First-principles data

K8MgSc6GeS16 in P2/m / HSE06 / ΔHf -1.70 eV atom⁻¹
PtIn2Se5 in I-4m2 / r²SCAN+rVV10 / ΔHf -0.56 eV atom⁻¹
MgTa2O6 in C2/m, no spin / r²SCAN / ΔHf -2.85 eV atom⁻¹
Sc3B4C in C2/m / r²SCAN / ΔHf -0.79 eV atom⁻¹
InCr2BS6 in Pna2_1 / r²SCAN+rVV10 / ΔHf -0.79 eV atom⁻¹
GdBrCl in Pm / r²SCAN+rVV10 / ΔHf -2.13 eV atom⁻¹
NaPbNdRhO6 in P2_1 / r²SCAN / ΔHf -1.76 eV atom⁻¹
MnAl2 in C2/c / r²SCAN / ΔHf -0.22 eV atom⁻¹
Sc3BSe6 in C2/m / r²SCAN+rVV10 / ΔHf -1.38 eV atom⁻¹
AlSbSiO6 in P212121 / r²SCAN+rVV10 / ΔHf -2.47 eV atom⁻¹
Bi2SiSe5 in P-1 / r²SCAN+rVV10 / ΔHf -0.45 eV atom⁻¹
YIn3N4 in P3m1 / r²SCAN / ΔHf -0.54 eV atom⁻¹
Ti2WO7 in P2/c / r²SCAN+rVV10 / ΔHf -2.92 eV atom⁻¹
Co2Sb2Se5 in P21/m / r²SCAN+rVV10 / ΔHf -0.18 eV atom⁻¹
Bi2O2Se in I4/mmm / r²SCAN / ΔHf -1.05 eV atom⁻¹ [observed: formation enthalpy = -438 kJ/mol (give or take 0.035, at 298 K, from decomposition pressures)]
Mo3Ge2 in P6_3/mmc / r²SCAN / ΔHf 0.08 eV atom⁻¹